Calculated properties

We ran r²SCAN on Na4Al3Ge3O12I (P-43n) and found that its high-frequency dielectric constant ε_∞ is 2.46, its frequency of the softest optical mode at the Brillouin-zone center is 39 cm-1, its maximum zone-center phonon frequency with LO-TO splitting is 965 cm-1 and its average frequency of the IR-active modes is 114 cm-1.
When orthorhombic NaAuTe (Pnma) is calculated with r²SCAN, the high-frequency dielectric constant ε_∞ is 7.45.
When tetragonal RaHfSeS2 (I4/mcm) is calculated with r²SCAN, the high-frequency dielectric constant ε_∞ is 8.19.
We ran r²SCAN on monoclinic SbSeI (C2/m) and found that its high-frequency dielectric constant ε_∞ is 8.17, its frequency of the softest optical mode at the Brillouin-zone center is 39 cm-1, its maximum zone-center phonon frequency with LO-TO splitting is 218 cm-1 and its in-plane birefringence is 0.429.
We ran r²SCAN on monoclinic Sc(SCN)S (P21/m) and found that its high-frequency dielectric constant ε_∞ is 4.73.
We ran r²SCAN on stibioclaudetite (SbAsO3) (P21/c) and found that its high-frequency dielectric constant ε_∞ is 4.22.
In experiments on LaTaO4 (P21/c), the electronic permittivity is 4.63 (monoclinic P21/c, ceramic, 300 K, infrared reflectivity fit). We ran r²SCAN on monoclinic LaTaO4 (P21/c) and found that its high-frequency dielectric constant ε_∞ is 4.73, its frequency of the softest optical mode at the Brillouin-zone center is 31 cm-1, its maximum zone-center phonon frequency with LO-TO splitting is 866 cm-1 and its average frequency of the IR-active modes is 87 cm-1.
We ran r²SCAN on tetragonal Ba3InSe4Cl (I4/mcm) and found that its high-frequency dielectric constant ε_∞ is 5.21.